Computed values

Task: estimate the r²SCAN result for tetragonal YZr2Ga (P4/mmm).
Answer: density 6.40 g/cm³, energy above competing phases 183 meV/atom, cohesive energy 4.81 eV/atom and states at Fermi level 0.87 per eV per atom

Task: estimate the LDA result for Mo (Im-3m).
Answer: formation energy 0.00 eV per atom

Q: What does GW (G₀W₀@r2SCAN) give for tetragonal K4SCl2 (I4_1/amd) (start: r²SCAN)?
A: The computed band gap is 4.73 eV.

Task: estimate the r²SCAN result for PbTe2 (I4/mcm) (face: (0 0 1)).
Answer: mean surface energy of the equilibrium shape 0.19 J/m², share of the equilibrium shape on its main form of face 68 %, flatness of the equilibrium shape 1.24, elongation of the equilibrium shape 1, sphericity of the equilibrium shape 0.92 and formation energy of a 5 nm particle -0.224 eV per atom

Task: estimate the r²SCAN result for a (101) slab of Ruddlesden-Popper Sr3Fe2O6 (remark: on (101), next to Fe and O).
Answer: barrier to splitting gaseous H2 in r2SCAN 0.168 eV, barrier to splitting adsorbed H2 in r2SCAN 0.29 eV, transition-state energy for splitting H2 in r2SCAN 0.17 eV and energy of H2's fragments side by side in r2SCAN -0.53 eV

Task: estimate the r²SCAN result for rock-salt MgSe (Fm-3m).
Answer: formation energy -1.46 eV per atom
When it is measured, the formation enthalpy is -272 kJ/mol, or -1.41 eV/atom (NaCl type (B1), 298 K).

Q: What does r2SCAN+rVV10 give for Cu2GaBSe4 (I-4)?
A: The elongation of the equilibrium shape is 1.17, the flatness of the equilibrium shape is 1, the share of the equilibrium shape on its main form of face is 40 %, the mean surface energy of the equilibrium shape is 0.559 J/m², the formation energy of a 5 nm particle is -0.280 eV per atom and the sphericity of the equilibrium shape is 0.93.

Q: What does r2SCAN+rVV10 give for a (010) slab of orthorhombic Cd4TeSe3 (Pmm2)?
A: The semilocal electron affinity is 4.72 eV and the semilocal ionisation energy is 5.62 eV.

Q: What does r²SCAN give for a (010) slab of orthorhombic Ba2AlGe2 (Ibam) (remark: on (010), N next to Ba, H to Ba and Ge)?
A: The barrier to splitting adsorbed NH3 in r2SCAN is 1.05 eV, the barrier to splitting gaseous NH3 in r2SCAN is 0.48 eV and the transition-state energy for splitting NH3 in r2SCAN is 0.476 eV.

Q: What does r²SCAN give for orthorhombic Ti4Cr2Ge5 (Ibam)?
A: The formation energy is -0.49 eV per atom.

Task: estimate the r²SCAN result for hexagonal Y7Au3 (P6_3mc).
Answer: shear modulus 18 GPa and Young's modulus 50 GPa

Task: estimate the r²SCAN result for monoclinic CaCuGe2O6 (C2/c).
Answer: volume 11.9 Å³ per atom
In experiments on CaCuGe2O6 (P21/c), the volume is 11.76 Å³/atom (298 K, diffraction).

Q: What does r2SCAN+D4 give for trigonal Bi3TeS2 (P-3m1)?
A: The volume is 30.1 Å³ per atom.

Q: What does r²SCAN give for orthorhombic Ni7Ge (Cmmm)?
A: The bulk modulus is 211 GPa.

Q: What does r²SCAN give for the (001) surface of HgZn3Te4 (I-42m)?
A: The surface energy is 0.32 J/m².

Task: estimate the r²SCAN result for the (111) surface of Ta2ReTc (Fm-3m).
Answer: surface energy 3.61 J/m²

Q: What does r2SCAN+U give for Nd8Cr7RuO24 (P-1)?
A: The formation energy is -3.06 eV per atom.

Task: estimate the r²SCAN result for rhombohedral tristrontium aluminate (R-3).
Answer: shear modulus 52 GPa and Young's modulus 134 GPa

Task: estimate the HSE06+D3 result for rhombohedral K2ZrI6 (R-3).
Answer: formation energy -1.33 eV per atom

Q: What does r²SCAN give for orthorhombic LaCd3As3 (Ama2)?
A: The net magnetic moment is 0.00 μB per atom.

Q: What does r²SCAN give for monoclinic ScTi2N2 (C2/m)?
A: The volume is 12.1 Å³ per atom.

Task: estimate the the study of adsorption in BEEF-vdW (on RPBE's structures) result for a (10-11) slab of rhombohedral Ti3Nb3Sn2 (R32).
Answer: spread of the adsorption energy of H over BEEF-vdW's ensemble 0.07 eV, spread of the adsorption energy of OH over BEEF-vdW's ensemble 0.24 eV and spread of the adsorption energy of H less that of OH over BEEF-vdW's ensemble 0.19 eV

Q: What does r2SCAN+rVV10 give for zircon-type scandium vanadate?
A: The electrons' distance to the next band at their edge is 0.87 eV, the holes' least distance to the next band, among the states near their edge is 0.16 eV, the hole mass in the lightest direction is 2.97 mₑ, the hole mass in the heaviest direction is 5.78 mₑ, the distance from the holes' edge to the other spin's is 0.00 eV and the holes' distance to the next band at their edge is 0.26 eV.

Q: What does r²SCAN give for Mg3Nb2O8 (C2/m)?
A: The density is 4.21 g/cm³, the energy above competing phases is 47 meV/atom and the cohesive energy is 6.08 eV/atom.

Q: What does r²SCAN give for Tb16WP15 (Im-3m)?
A: The formation energy is -1.59 eV per atom.

Task: estimate the r²SCAN result for tetragonal Nd2Pd5Ge2 (P4/mmm).
Answer: density 9.61 g/cm³, energy above competing phases 21 meV/atom and states at Fermi level 0.36 per eV per atom

Q: What does r2SCAN+rVV10 give for NiAs-type palladium antimonide?
A: The bulk modulus is 121 GPa.

Task: estimate the RPBE result for tetragonal CaCu2Zn9 (I4_1/amd) (remark: −0.90 eV on another face).
Answer: adsorption energy of CO by RPBE -0.34 eV

Q: What does HSE06 give for monoclinic Na4CuO3 (Cc)?
A: The volume is 14.6 Å³ per atom.

Q: What does G₀W₀@r2SCAN give for triclinic C6H18B10O2 (P-1)?
A: The computed least direct gap by G0W0 with spin-orbit coupling is 8.39 eV and the computed excess of the least direct gap over the band gap by G0W0 with spin-orbit coupling is 0.00 eV.

Q: What does the study of doping limits (r2SCAN+rVV10, against HSE06's band edges) give for rhombohedral Bi3SbTe6 (R3m)?
A: The p-type doping limit above the valence-band top is -0.18 eV and the n-type doping limit below the conduction-band bottom is 0.062 eV.

Q: What does an optimally tuned hybrid with spin-orbit coupling give for perovskite sodium antimonate?
A: The computed band gap is 3.98 eV.
Experiment gives NaSbO3 (ilmenite, R-3) a band gap of 3.6 eV.